According to r²SCAN, a (210) slab of Cu1 Rh1 Zr1 [Pnma, No. 62] has a work function Φ of 4.3 eV.
According to HSE06+D3, S16 Te7 Y1 [R-3m, No. 166] has a net spin moment of 0.0 μ_B/atom.
At the r²SCAN level, Be1 Hg3 Te4 [I-42m, No. 121] shows an enthalpy of formation of -0.2 eV/atom.
According to r2SCANh, TlPrTe2 [R-3m] has an average volume per atom of 37 Å³ per atom.
At the r²SCAN level, Nb1 Pd40 Sn8 Y7 [I4/mmm, No. 139] shows a calculated E_gap of 0.0 eV.
According to r²SCAN, Cs6OCl4 [R-3c] has a calculated density of 3.69 g/cm3, an energy relative to competing phases of -11 meV/atom and a cohesive energy per atom of 3.06 eV/atom.
According to r²SCAN, a (001) slab of Hf1 Pt3 [Pmmn, No. 59] has a surface energy of 1.8 J/m^2.
According to r²SCAN, Ca5 Si3 [I4/mcm, No. 140] (remark: another defect is cheaper) has a lowest E_f (antisite pair) of 3.41 eV.
According to HSE, Ca1 Mg1 P2 Sr1 [Cmc21, No. 36] has a calculated E_gap of 1.8 eV.
At the r2SCAN, against HSE06's band edges level, Sc on Sn's site in Al2SnO5 [Cmcm] shows an E_C − E_D of 3.68 eV, an acceptor ionization energy ΔE_A from the valence band edge of 1.56 eV and a deepest defect transition level, from the nearer of the VBM and CBM of 1.56 eV.
At the HSE level, AcPtI [P-3m1] shows a calculated E_gap of 0.9 eV.
Experimentally, SrAl2 (orthorhombic, Imma) has a density of 3.12 g/cm³. According to r²SCAN, MgCu2-type SrAl2 has a calculated density of 3.34 g/cm3, an energy relative to competing phases of 15 meV/atom, a cohesive energy per atom of 3.28 eV/atom and a N(E_F) of 0.44 per eV per atom.
According to r²SCAN, a (107) slab of Ag4 Al4 Sc3 [Immm, No. 71] has a work function Φ of 4.0 eV.
At the r2SCAN+rVV10 level, a (101) slab of Ag2 Al1 Ga1 Te4 [I-4, No. 82] shows a surface energy of 0.4 J/m^2.
At the r²SCAN level, a (01-15) slab of Bi1 In1 Te1 [P-3m1, No. 164] shows a work function Φ of 3.9 eV.
When B2 Ce1 Co3 (P6/mmm) is measured, the volume is 11.23 Å³/atom (diffraction). At the r²SCAN level, B2 Ce1 Co3 [P6/mmm, No. 191] shows an average volume per atom of 11 Å³ per atom.
At the HSEsol level, Cd16 Mg7 Pb1 S8 Se16 [Pm, No. 6] shows a calculated E_g (with SOC) of 1.72 eV, a calculated density of 4.84 g/cm3 and an energy relative to competing phases of 57 meV/atom.
At the r²SCAN level, Ni3 Ru1 Si2 [Pmc21, No. 26] shows a net spin moment of 0.0 μ_B/atom.
According to r2SCAN+rVV10, a (311) slab of D03 LaMg3 has a surface energy of 1.1 J/m^2.
According to r²SCAN, a (10-10) slab of Li1 Pb1 Pd6 [P63/mmc, No. 194] has a surface energy of 1.2 J/m^2.
According to r²SCAN, the (110) surface of Ag2Te2O7 [Imma] has a surface energy of 0.8 J/m^2.
At the r²SCAN level, InTaO4 (indium orthotantalate) [Pbcn, No. 60] shows a calculated density of 8.35 g/cm3, an energy relative to competing phases of 100 meV/atom and a cohesive energy per atom of 6.15 eV/atom.
At the r²SCAN level, a (-212) slab of N8 Zr7 [P-1, No. 2] shows a surface energy of 1.4 J/m^2.
According to r²SCAN, Ga2 La1 Pd2 [P4/nmm, No. 129] has an enthalpy of formation of -0.9 eV/atom.